CoRh (space group R-3m), (11-20) plane strained biaxially by -3%, remaining dimensions unchanged; PBEsol; mean distance to the nearest neighbour: 2.415 Å; shortest distance from Co to its first shell of neighbours: 2.341 Å; longest distance from Co to its first shell of neighbours: 2.600 Å
AlCr<sub>2</sub>Ti<sub>2</sub>N<sub>3</sub> (space group P6<sub>3</sub>mc), (0001) biaxial strain, ε = -4.5%; PBE; lattice constant a: 2.851 Å; lattice constant c: 23.20 Å; density: 5.467 g/cm³; mean distance to the nearest neighbour: 2.098 Å; shortest distance from Al to its first shell of neighbours: 2.716 Å; longest distance from Al to its first shell of neighbours: 2.851 Å
SnSi11 (space group Cm), -2.25% uniaxial strain along [001], other dimensions held; GFN1-xTB (tight binding); calculated smallest direct gap: 0.409 eV
Mo<sub>2</sub>SSe<sub>3</sub>, sheet, biaxial in-plane strain ε = +1.6%; GLLB-SC (remark: doubtful); hole mass (harmonic mean over directions): 2.457 m_e
SbNbBi<sub>2</sub>I<sub>2</sub> (space group P-6m2); PBE; density of states within about 0.2 eV of the Fermi level: 0.714 states/eV per atom
MnMg<sub>3</sub>Te<sub>4</sub> (space group P-4m2); revPBE; largest spin moment on one atom: 4.183 μB
B1 iron(II) oxide, (001) biaxial strain, ε = +0.5%; LAK; density of states within about 0.2 eV of the Fermi level: 0.575 states/eV per atom; mean Fermi velocity: 3.477 10⁵ m/s; spin polarisation near the Fermi level: -99.96 %; largest spin moment on one atom: 3.697 μB [measured: FeO (Fm-3m): ordered moment = 4.03 μB (for Fe, for the composition Fe₀.₉₉O, at 8 K, by neutron diffraction, on a powder)]
Nb<sub>2</sub>Ti<sub>3</sub>N<sub>5</sub> (space group R-3m), (10-10) biaxial strain, ε = +1.6%; PBEsol; lattice constant a: 2.991 Å; lattice constant c: 38.12 Å; density: 6.649 g/cm³; mean distance to the nearest neighbour: 2.129 Å; shortest distance from N to its first shell of neighbours: 2.093 Å; longest distance from N to its first shell of neighbours: 2.214 Å
ZnPbSTe (space group P4/mmm), pressure: 0.5 GPa; r2SCAN; lattice constant a: 4.048 Å; lattice constant c: 6.211 Å; density: 7.051 g/cm³; mean distance to the nearest neighbour: 2.863 Å; shortest distance from Te to its first shell of neighbours: 2.863 Å; longest distance from Te to its first shell of neighbours: 3.106 Å
W<sub>3</sub>Nb<sub>2</sub> (space group Fmmm), (001) biaxial strain, ε = -1.5%; PET-MAD-S 1.6 (machine-learned potential); energy relative to the unstrained cell: 7.836 meV/atom; mean in-plane stress, positive in tension: -5.171 GPa
Ga<sub>5</sub>CuSe<sub>8</sub> (space group P-42m), uniaxial [110] strain of -3.6%; PET-MAD-S 1.6 (machine-learned potential); volume: 23.5 Å³/atom
K2TaNbO6 (space group R3m); PBE; density: 5.622 g/cm³; mean distance to the nearest neighbour: 2.099 Å; lattice constant a: 5.715 Å; lattice constant c: 14.04 Å; mean distance from the K site to its 6 nearest neighbours: 2.826 Å
GeBiSb3S7 (space group P3m1); rev-vdW-DF2; formation energy: -0.37 eV/atom
cubic perovskite cesium cadmium chloride; PBE; mean electronic relative permittivity: 3.485; long-wavelength refractive index (mean over directions): 1.867; birefringence (extraordinary less ordinary index): 0.000 [measured: CsCdCl3 (P63/mmc): refractive index = 1.737 (at 589 nm, in the basal plane, grain immersion in white light)]
BN (boron nitride) (space group P-6m2); rev-vdW-DF2; elastic constant C33: 35.23 GPa; elastic constant C44: 6.05 GPa
MoSi2-type Au<sub>2</sub>Al; CHGNet 0.3.0 (machine-learned potential); volume: 17.2 Å³/atom
bcc tantalum, (001) biaxial strain, ε = +1.5%; WC; density of states within about 0.2 eV of the Fermi level: 1.348 states/eV per atom; mean Fermi velocity: 5.924 10⁵ m/s; energy relative to the unstrained cell: 5.621 meV/atom; mean in-plane stress, positive in tension: 3.354 GPa
2H-silicon carbide, (0001) biaxial strain, ε = -2%; PBEsol; volume: 10.0 Å³/atom [measured: unstrained SiC (P63mc): volume = 10.34 Å³/atom (diffraction)]
Pb<sub>2</sub>ZrTiO<sub>6</sub> (PZT 50/50) (space group P4mm); PBEsol; energy relative to the P4/mmm structure: -47.24 meV/atom
ZnCdSeTe (space group Pm), (001) biaxial strain, ε = -1%; Stillinger-Weber (force field); volume: 27.6 Å³/atom
MnNa<sub>6</sub>Cl<sub>8</sub> (space group Fm-3m), uniaxial [110] strain of +3%; LDA; largest spin moment on one atom: 4.575 μB
NbTa<sub>2</sub>P<sub>3</sub> (space group P-62m); rSCAN; density of states within about 0.2 eV of the Fermi level: 0.337 states/eV per atom
TaAsCl (space group P-6m2); LDA; formation energy: -0.59 eV/atom
Ga<sub>2</sub>Tl<sub>2</sub>Se<sub>3</sub>Te (space group R3m); optB88-vdW; calculated band gap: 0.00 eV